| Crystal | Symmetry | Case | Theory | Remark | Result | observed |
|---|---|---|---|---|---|---|
| high-pressure clinoenstatite (magnesium metasilicate) | C2/c, monoclinic | P = 8 GPa | PET-MAD-S 1.6 (machine-learned potential) | - | volume 9.5 Å³/atom | MgSiO3 (Pbca) at ambient pressure: volume 10.42 Å³/atom (diffraction) |
| Cd<sub>2</sub>Pb<sub>2</sub>SSe<sub>2</sub>Te | Amm2, orthorhombic | - | TM | doubtful: it includes the strain energy of another functional's geometry | energy of formation -0.31 eV/atom | - |
| CrB<sub>2</sub> (chromium diboride) | R-3m, rhombohedral | using the MoB<sub>2</sub> cell parameters | rSCAN | - | density of states within about 0.2 eV of the Fermi level 0.503 states/eV per atom | - |
| beta1-Cu<sub>3</sub>Al | Fm-3m, cubic | - | DFT (r2SCAN) | - | volume 12.1 Å³/atom | - |
| alpha-PbO2-type tin dioxide | Pbcn, orthorhombic | under biaxial strain of +1.6% in the (001) plane | HSE12 | - | calculated smallest direct gap 3.460 eV | SnO2 (Pbcn): band gap 3.74 eV (film, optical transmission) |
| CdZnSi<sub>2</sub>SbP<sub>3</sub> | P1, triclinic | P = 8 GPa | MACE-MPA-0 (machine-learned potential) | - | volume 20.7 Å³/atom | - |
| Ti3Mn2Fe | P4/mmm | - | GAM | doubtful | volume 14.4 Å³/atom | - |
| LaRhSi<sub>3</sub> | I4mm, tetragonal | - | DFT (LDA) | - | energy of formation -0.91 eV/atom | - |
| LaAuGa<sub>6</sub> | P4/mmm, tetragonal | - | r2SCAN+rVV10 | doubtful: it includes the strain energy of another functional's geometry | energy of formation -0.48 eV/atom | - |
| CaLaIr | I4mm, tetragonal | - | DFT (PBEsol) | without LO-TO splitting | top optical phonon 199 cm-1 | - |
| Ga<sub>3</sub>TeSe<sub>2</sub> | Cm, monoclinic | - | rVV10 | without LO-TO splitting | top optical phonon 278 cm-1 | - |
| Zr4Pd4Li3Ag | Imm2 | - | DFT (r2SCAN) | - | density of states within about 0.4 eV of the Fermi level 0.540 states/eV per atom; highest zone-centre vibration of the computed cell 471.2 cm⁻¹ | - |
| Ge4SSe3 | R-3m | - | PET-OMat-S (machine-learned potential) | - | elastic constant C44 50.38 GPa; Poisson's ratio (Hill average) 0.236; longitudinal speed of sound in a polycrystal 4.295 km/s; transverse speed of sound in a polycrystal 2.523 km/s; elastic Debye temperature 296.9 K | - |
| VNb3C2N2 | P3m1 | - | HSE12+SOC | - | density of states within about 0.2 eV of the Fermi level 0.393 states/eV per atom | - |
| GeSiC2 | P-4m2 | at 5 GPa | DFT (PBEsol) | - | volume 10.8 Å³/atom | - |
| TiCo3B | Pm-3m | - | MACE-MPA-0 (machine-learned potential) | - | bulk modulus 195 GPa | - |